Simulation summary

crystal, space group, case, theory, volume [Å³ per atom], experiment
Pd₅Fe, P6̄2m, -, DFT (r2SCAN), 15, -
WNa₃O₃F₃, R3, -, PET-OMat-S+D3(BJ) (machine-learned potential), 14, -
LaFeF6, Fm-3m, -1.6% biaxial strain in the (110) plane, DFT (PBEsol), 19, -
CrB-type NiB, -, -3% uniaxial strain along [010], MACE-MPA-0 (machine-learned potential), 8, unstrained NiB (Cmcm): volume 8.02 Å³/atom (diffraction)
VMnGa, I4mm, -, PET-OMat-S (machine-learned potential), 13, -
TaGeSb, P4/nmm, -, r²SCAN+rVV10, 19, -
SnGe₅Si₂, Cmm2, -, vdW-DF2, 27, -
FeAlSr₆O₂, Fm3̄m, -0.5% uniaxial strain along [111], DFT (PBEsol), 26, -
Zn₂MgO₃, P6₃mc, -, rigid-ion Morse (force field), 12, -
Sn₄CuNi, P4/mmm, -, HSE12s, 21, -
Ba₂F₅, Ibam, -, optB88-vdW, 17, -
In₂Mg₂NaBa, P3̄m1, -, DFT (r2SCAN), 31, -